Crystal	Space group	System	Functional	Remark	Result	measured
intermetallic ZrNbGa4	P6/mmm, hexagonal	-	HSE06	-	D(E) averaged from about 0.2 eV below to about 0.2 eV above EF 0.780 states/eV per atom	-
cesium tantalum selenide (Cs3TaSe4)	I-42m, tetragonal	-	HSE06	-	calculated minimum direct energy gap 3.143 eV; hole conductivity effective mass (directional harmonic mean) 2.213 m₀	-
chromium diboride (CrB2)	Cmmm, orthorhombic	ferromagnetic alignment	GGA-PBEsol	-	mean atomic volume 7.4 A^3/atom	CrB2 (P6/mmm): volume = 7.82 Å³/atom (diffraction)
HT-TiPtGe	-	-	GGA-PBEsol	doubtful: the average over energy may be far from the value at the Fermi level itself, and can even change the other way	D(E) averaged from about 0.4 eV below to about 0.4 eV above EF 0.463 states/eV per atom	-
intermetallic Co3Ni4	I4/mmm, tetragonal	P = 4 GPa	GGA-PBEsol	-	D(E) averaged from about 0.2 eV below to about 0.2 eV above EF 1.067 states/eV per atom; degree of spin polarisation around EF -71.34 %; largest single-site spin moment (m_max) 1.640 Bohr magnetons	-
intermetallic Pu2Rh2In	P4/mbm, tetragonal	+1.5% [110]/[001] shear strain	PBEsol+D3(BJ)	-	calculated Eg 0.00 eV	-
calcium silver silicide (CaAg2Si2)	I4/mmm, tetragonal	+2.4% (100) biaxial strain, out-of-plane dimension fixed	HSE06	-	D(E) averaged from about 0.2 eV below to about 0.2 eV above EF 0.255 states/eV per atom; total energy per atom referenced to zero strain 12.95 meV per atom; mean biaxial stress (tension positive) 4.155 GPa	-
CaGdPTe	R3m, rhombohedral	-	GGA-PBEsol	-	second-order elastic constant C44 44.96 GPa; largest single-site spin moment (m_max) 6.946 Bohr magnetons; Hill-averaged Poisson ratio 0.233; longitudinal sound velocity vl (polycrystalline) 4.421 km/s; polycrystalline transverse sound velocity 2.607 km/s; θD from the mean sound velocity 287.7 K	-
intermetallic VRe	Pm-3m, cubic	-	SOGGA	-	formation energy per atom -0.36 eV atom⁻¹	-
hafnium disulfide (HfS2)	P6_3/mmc, hexagonal	-	r2SCAN+D3(BJ)	-	median optical transition energy 5.569 eV	-
RuIr	P-3m1	-1% biaxial strain in the (0001) plane	SCAN	doubtful: the average over energy may be far from the value at the Fermi level itself, and can even change the other way	D(E) averaged from about 0.2 eV below to about 0.2 eV above EF 0.785 states/eV per atom	-
intermetallic Fe3Ir3Co8	Cmmm, orthorhombic	ε_[010] = -3%, uniaxial	GGA-PBEsol	-	D(E) averaged from about 0.4 eV below to about 0.4 eV above EF 1.341 states/eV per atom; degree of spin polarisation around EF -17.23 %; largest single-site spin moment (m_max) 2.483 Bohr magnetons; total energy per atom referenced to zero strain 5.898 meV per atom; longitudinal stress in uniaxial tension (+) or compression (−) -5.356 GPa	-
SrSnS3	Cmcm	-	r2SCAN+SOC	-	calculated minimum direct energy gap 0.605 eV	-
C10H4Br2N4S4	P21/c	at 3 GPa	LDA	-	hole conductivity effective mass (directional harmonic mean) 1.028 m₀	-
GaInPAs	Ima2, orthorhombic	-	PBEsol0	doubtful: it includes the strain energy of another functional's geometry	energy relative to the Pmm2 ordering 7.319 meV per atom	-
lutetium indium gallium nitride (LuIn2Ga2N5)	Immm, orthorhombic	-	GGA-PBEsol	-	mean atomic volume 11.5 A^3/atom	-
NiAs-type barium oxide	-	biaxial ε∥ = -1%, (10-10) plane	r²SCAN	-	total energy per atom referenced to zero strain 1.966 meV per atom; mean biaxial stress (tension positive) -1.366 GPa	-
triuranium octoxide (U3O8)	Cmmm, orthorhombic	biaxial ε∥ = +2.25%, (010) plane	PBEsol+U	-	calculated Eg 1.30 eV	U3O8 (Amm2): band gap = 1.89 eV (film, UV-vis spectroscopy)
U2Ru2Ga	P4/mbm	-	PET-OMat-S (machine-learned potential)	-	formation energy per atom -0.28 eV atom⁻¹	-
zirconium vanadium indium carbide (Zr3VIn2C2)	P3m1, trigonal	-	r²SCAN	-	a 3.291 angstrom; c 14.61 angstrom; density 7.006 g/cm³; average distance from each atom to its closest neighbor 2.435 angstrom	-
magnesium manganese selenide (Mg2MnSe3)	Imm2, orthorhombic	P = 4 GPa	HSE06	-	net magnetic moment μ 0.83 Bohr magnetons per atom	-
InGa5P2Sb4	P3m1, trigonal	P = 4 GPa	r²SCAN	-	relative volume change -5.909 %	-
C4O2Se4	P2_1/c, monoclinic	biaxial ε∥ = +0.75%, (010) plane	rVV10	-	mean atomic volume 19.0 A^3/atom	-
intermetallic Mg4LaAl3	P4/mmm, tetragonal	-	r²SCAN	-	D(E) averaged from about 0.2 eV below to about 0.2 eV above EF 0.362 states/eV per atom	-
iridium monoboride (IrB)	Cmcm, orthorhombic	biaxial ε∥ = -1.5%, (010) plane	PBEsol+D3(BJ)+SOC	-	mean atomic volume 10.5 A^3/atom	-
NbMo2S3Se3	P3m1, trigonal	[1-100] axis strained by +1%, remaining dimensions unchanged	r2SCAN-L	-	D(E) averaged from about 0.2 eV below to about 0.2 eV above EF 0.327 states/eV per atom	-
intermetallic Co2RhNi2Al5	Amm2, orthorhombic	-	GGA-PBEsol	-	mean atomic volume 11.9 A^3/atom	-
Y6As2SbBi3	C2/m, monoclinic	P = 2 GPa	GGA-PBEsol	-	D(E) averaged from about 0.4 eV below to about 0.4 eV above EF 0.188 states/eV per atom	-
BiInSb2Te6	C2	Imm2 order with 67% unlike pairs	TM	-	D(E) averaged from about 0.4 eV below to about 0.4 eV above EF 0.446 states/eV per atom	-
GaBN2	P-4m2, tetragonal	ε_[110] = +2%, uniaxial	HSE06+BSE	-	refractive index at 589 nm including excitonic effects 2.394	-
cesium uranyl chloride (Cs2UO2Cl4)	C2/m, monoclinic	-	MACE-MPA-0 (machine-learned potential)	-	mean atomic volume 31.6 A^3/atom	volume = 28.58 Å³/atom (100 K, diffraction)
intermetallic FeCo2Zn	Fm-3m, cubic	-	BEEF-vdW	-	frequency of the lowest Γ-point optical mode (negative values denote imaginary frequencies) 207.6 cm-1	-